{"formula": "molybdenum sesquioxide", "sg": "Pbcn, orthorhombic", "xc": "r2SCAN+U", "atomic volume [Å^3/atom]": 11.6}
{"formula": "CoNdAsO", "sg": "P4/nmm, tetragonal", "xc": "r²SCAN", "atomic volume [Å^3/atom]": 16.6}
{"formula": "CuBi intermetallic", "sg": "P2_1/c, monoclinic", "xc": "LDA", "atomic volume [Å^3/atom]": 22.4}
{"formula": "NbPSe", "sg": "R-3m", "xc": "r2SCAN+rVV10", "atomic volume [Å^3/atom]": 20.2, "experiment": "NbPSe (Immm): volume 17.15 Å³/atom (diffraction)"}
{"formula": "strontium titanium carbide SrTiC", "sg": "P4/nmm, tetragonal", "xc": "r²SCAN", "atomic volume [Å^3/atom]": 22.3}
{"formula": "zirconium cobalt nickel phosphide ZrCoNi2P", "sg": "Pmmn, orthorhombic", "xc": "r2SCAN+rVV10", "atomic volume [Å^3/atom]": 13.0}
{"formula": "Au2AgGa intermetallic", "sg": "I-4, tetragonal", "xc": "r²SCAN", "atomic volume [Å^3/atom]": 17.6}
{"formula": "lutetium nickel oxide LuNiO2", "sg": "P6_3/mcm, hexagonal", "xc": "r2SCAN+U", "atomic volume [Å^3/atom]": 14.3}